| formula | symmetry | case | functional | remark | result | expt. |
|---|---|---|---|---|---|---|
| BaLuTe2Br | P4/mmm, #123 | - | PET-MAD-S 1.6 (machine-learned potential) | - | B0 40 GPa | - |
| La3Ag2NiSn3 | P-62m, #189 | - | SG4 | - | density of states within about 0.2 eV of the Fermi energy 0.723 states/eV per atom | - |
| CsF | Fm-3m, #225 | on the lattice of TlF | PBEsol | - | harmonic mean of the directional hole effective masses 1.257 mₑ | - |
| C2H2Cl4 | P21/c, #14 | - | DD-r²SCANH | - | calculated minimum direct band gap 8.840 eV | - |
| Hf3Pt2NiAl3 | P-62m, #189 | +1.6% uniaxial strain along [0001] | r2SCAN | - | average transverse strain -0.675 % | - |
| WMo3S7Te | Pm, #6 | - | MS-B86bl | doubtful: it includes the strain energy of another functional's geometry | formation enthalpy -0.66 eV atom⁻¹ | - |
| AlGa4NAs4 | R3m, #160 | - | MS1 | - | calculated band gap Eg 0.00 eV | - |
| Sr2Sc2O5 | P4/mmm, #123 | -3% uniaxial strain along [100] | SCAN+rVV10 | - | volume 14.4 A^3/atom | - |
| ScNi2Zn | P4/mmm, #123 | on the lattice of TiNi2Zn | HSE06 | - | elastic tensor component C13 164.6 GPa; elastic tensor component C33 215.2 GPa; elastic tensor component C44 76.22 GPa; polycrystalline Poisson's ratio ν (Hill average) 0.367 | - |
| Au3Cd | I4/mmm, #139 | - | BEEF-vdW | - | density of states within about 0.2 eV of the Fermi energy 0.295 states/eV per atom; mean Fermi velocity ⟨vF⟩ 13.49 10⁵ m/s | - |
| Ga4BPAs4 | Imm2 | -1% biaxial strain in the (100) plane | PET-OMAD-S (machine-learned potential) | - | volume 19.8 A^3/atom | - |
| Ag2GeSTe2 | Cmc21, #36 | - | r2SCAN | - | cell length a 13.19 angstrom; cell parameter along the b axis 7.394 angstrom; unit-cell parameter c 6.864 angstrom; D_calc 5.710 g cm⁻³; mean nearest-neighbour distance 2.471 angstrom; min. Ag–1NN distance 2.546 angstrom | - |
| W5Te8 | C2/m, #12 | - | PBEsol | - | density of states within about 0.4 eV of the Fermi energy 0.558 states/eV per atom | - |
| AgCu8 | R-3, #148 | - | OFR2 | - | calculated band gap Eg 0.00 eV | - |
| CrRh2Pb | I4/mmm, #139 | +2% biaxial strain in the (001) plane | optB88-vdW | - | calculated band gap Eg 0.00 eV | - |
| rock-salt RbH | Fm-3m | - | PET-OMat-S (machine-learned potential) | - | GH 8.55 GPa; Young's modulus E in the Hill approximation 20.39 GPa; elastic tensor component C11 23.76 GPa; elastic tensor component C12 4.66 GPa; elastic tensor component C44 7.95 GPa; polycrystalline Poisson's ratio ν (Hill average) 0.192 | - |
| Ti2NbMoS8 | Pmm2, #25 | +2% uniaxial strain along [100] | PBEsol | - | density of states within about 0.4 eV of the Fermi energy 0.515 states/eV per atom | - |
| Mg2Hg2ZnTe5 | I-4m2 | -1% biaxial strain in the (001) plane | HSE06 | - | calculated band gap Eg 1.29 eV | - |
| SnTeS4 | P1 | - | PBE0 | doubtful: it includes the strain energy of another functional's geometry | total energy with respect to the C2/m-ordered phase -22.01 meV per atom | - |
| Si | I4/mmm, #139 | - | PET-MAD-S 1.6 (machine-learned potential) | - | elastic tensor component C44 5.55 GPa; polycrystalline Poisson's ratio ν (Hill average) 0.400 | Si (cubic, Fd-3m): Poisson's ratio = 0.28 |
| Fe2Co2Al3Si | P4/mmm | P4/mmm order with 8% unlike pairs | N12 | doubtful: it includes the strain energy of another functional's geometry | formation enthalpy -0.67 eV atom⁻¹ | - |
| C6H6Se4 | P21, #4 | at 1 GPa | r²SCAN+D3(BJ) | - | calculated band gap Eg 0.85 eV | - |
| TiIrSi | Pnma, #62 | - | TPSS | - | density of states within about 0.4 eV of the Fermi energy 0.641 states/eV per atom | - |
| LaGaO3 | Imma, #74 | - | PBEsol | - | B0 179 GPa | LaGaO3 (Pnma): bulk modulus = 172 GPa (isothermal equation of state from diffraction to 2.2 GPa) |
| TaMn2Ga | P4/mmm, #123 | - | LDA | - | magnetic moment per atom 0.45 μB/atom | - |
| Sc2TiC2 | C2/m, #12 | - | PET-OMat-S (machine-learned potential) | - | B0 118 GPa | - |
| MoB4 | Immm, #71 | - | r2SCAN | - | density of states within about 0.2 eV of the Fermi energy 0.076 states/eV per atom | - |
| Mg2PtGaO6 | R3, #146 | - | SevenNet-l3i5 (machine-learned potential) | - | lowest zone-centre optic mode frequency (negative when imaginary) 163.1 1/cm | - |
| Ti8Pb | I4/mmm, #139 | - | PBEsol+DMFT | - | largest screened d-shell local moment in the paramagnetic phase 0.197 μ_B; largest equal-time local magnetic moment of any d shell 1.690 μ_B; quasiparticle mass enhancement 1.221 | - |
| Mo16AgAu | C2/m, #12 | - | HSE06 | - | calculated band gap Eg 0.00 eV | - |
| LiAlSe2 | Cm | - | HSE06 | - | strong-absorption onset (α = 10 μm⁻¹) 4.118 eV; spectral reflectance at 589 nm 15.27 %; n at 589 nm 2.282; k at 589 nm 0.026; n at 193 nm 2.340; k at 193 nm 1.627 | - |
| Fe5SbAs3 | Imm2, #44 | +2.25% shear strain between [001] and [100] | PET-OMat-S (machine-learned potential) | - | strain energy per atom 1.479 meV per atom; τ 1.465 GPa | - |